Compound, Symmetry, Functional, Volume per atom [Å³/atom], measured
MoFe₂B₄, "Immm, #71", r2SCAN, 8.4, volume = 8.47 Å³/atom (diffraction)
Nb2CSe2, R-3m, r²SCAN+rVV10, 17.5, -